| Compound | Space group | System | Functional | Remark | Result | measured |
|---|---|---|---|---|---|---|
| monoclinic PdV2Te6 | C2/m | atomically thin sheet, 2 ML | PBEsol+DMFT | - | maximum PM-phase persistent d-shell moment 1.377 μB; max. instantaneous d moment 2.261 μB; m*/m_band 2.431 | - |
| orthorhombic ZrSSe | Pmn2_1 | neutral point defect V_{Se} (site 2 of 2), 24-atom supercell | HSE06+D3(BJ) | - | computed maximum gap around the Fermi energy 0.511 eV; computed highest occupied to lowest unoccupied eigenvalue gap 0.000 eV; total magnetization of the cell 1.999 μB; maximum local spin moment 0.360 μB | undoped ZrSSe (alloy, P-3m1): band gap 1.32 eV (optical absorption) |
| Hg2Zn2S3Se | Cm | (010) surface, 4.0 Å film | SevenNet-0 (machine-learned potential) | - | γ_surf 0.14 J m⁻² | - |
| monoclinic Mn6Al11Tl | C2/m | short dopant–dopant distance | DFT (PBEsol) | not the ground state | N(E) within ~0.4 eV of EF 0.553 states/eV per atom; spin polarization around the Fermi energy -31.24 %; total magnetization of the cell 20.34 μB; maximum local spin moment 2.024 μB; pairwise interaction energy ΔE_int (positive = repulsive) -0.077 eV | - |
| Mg3Cd3S4Te2 | Pm | neutral S vacancy (next to 3 Cd and 1 Mg), 24-atom cell, from the pure elements | revTPSS | doubtful: it includes the strain energy of another functional's geometry | E_form 2.74 eV | - |
| monoclinic Ag4Al3(110) slab | C2/m | film 8.3 angstroms in thickness | DFT (r2SCAN) | - | γ_surf 1.02 J m⁻² | - |
| tetragonal BaCoGa6 | P4/mmm | point defect Ni_{Co}, 1 of 4 replaced | DFT (r2SCAN) | - | N(E) within ~0.4 eV of EF 0.443 states/eV per atom | - |
| hexagonal UPtAl | P-62m | neutral point defect V_{Pt} (next to 6 Al and 3 U), 27-atom cell, chemical potentials of the pure elements | PET-OMat-S (machine-learned potential) | - | E_form 3.95 eV | - |
| cubic Y2NiZn | Fm-3m | - | DFT (LDA) | - | polycrystalline Poisson's ratio ν (Hill average) 0.337 | - |
| orthorhombic Ag2AuSn | Cmcm | - | r2SCAN+SOC | doubtful: it includes the strain energy of another functional's geometry | formation energy per atom 0.04 eV/atom | - |
| orthorhombic Nb3V3Fe2 | Fmmm | - | WC | - | N(E) within ~0.4 eV of EF 0.872 states/eV per atom | - |
| monoclinic Pb8S5Se3 | Pm | - | DFT (r2SCAN) | - | a 7.409 Å; b-axis length 4.278 Å; unit-cell edge length c 14.19 Å | - |